Calculated properties

With PET-OMat-S (machine-learned potential), we obtain for monoclinic FeMn₃B₃C (No. 6) a V/N of 8 Å3/atom.

Calculations on cubic PtNi₃Rh₄Ge₄ (No. 215) with DFT-r2SCAN yield a V/N of 15 Å3/atom.

With r2SCAN+D3(BJ), we obtain for monoclinic S (No. 14) a V/N of 24 Å3/atom. In experiments on it, the volume is 24.30 Å³/atom (diffraction).

With r2SCAN+D3(BJ), we obtain for PdAu2F5 (C2/m) (+2% uniaxial strain along [100]) a V/N of 15 Å3/atom.

Calculations on GaBN2 (P-4m2) (+1% uniaxial strain along [110]) with PET-MAD-S 1.6+D3(BJ) (machine-learned potential) yield a V/N of 8 Å3/atom.

With DFT-r2SCAN, we obtain for trigonal Bi₂CN₂O₂ (No. 164) (biaxially strained by -1.2% in the (10-10) plane) a V/N of 15 Å3/atom.

With DFT-HSE06, we obtain for monoclinic NiHfSi₃ (No. 10) (biaxially strained by -0.8% in the (100) plane) a V/N of 14 Å3/atom.

With DFT-PBEsol, we obtain for wolframite-type GaTaO4 (P2/c) a V/N of 11 Å3/atom.

With r2SCAN+rVV10, we obtain for cubic Ni₂La₂O₇ (No. 227) a V/N of 12 Å3/atom.

Calculations on rhombohedral Cu₃SrBa₂As₃ (No. 155) (under uniaxial strain of +1% in the [11-20] direction) with r2SCAN+D3(BJ)-ATM yield a V/N of 24 Å3/atom.

With HISS, we obtain for L12 SnPt₃ a V/N of 16 Å3/atom. Experimentally, it has a volume of 16.00 Å³/atom (diffraction).

With MACE-MPA-0 (machine-learned potential), we obtain for tetragonal Ti₂AlAuO₆ (No. 123) (12 GPa) a V/N of 10 Å3/atom.